Calculated properties

Calculations on aluminum niobate (AlNbO4) in F-43m with MACE-MPA-0 (machine-learned potential) yield a volume of 24.4 Å³/atom. With r²SCAN, we obtain for Hf2SeS in Imma a formation enthalpy of -1.30 eV per atom. Calculations on Zr4CdGa in I422 (-2% [110] uniaxial strain) with HSE06 (remark: without LO-TO splitting) yield a top zone-centre optical mode of 257 cm^-1. With r2SCAN+SOC, we obtain for ScAg4 in I4/m a volume of 17.7 Å³/atom. Experiment gives ScAg4 (I4/m) a volume of 17.58 Å³/atom (diffraction).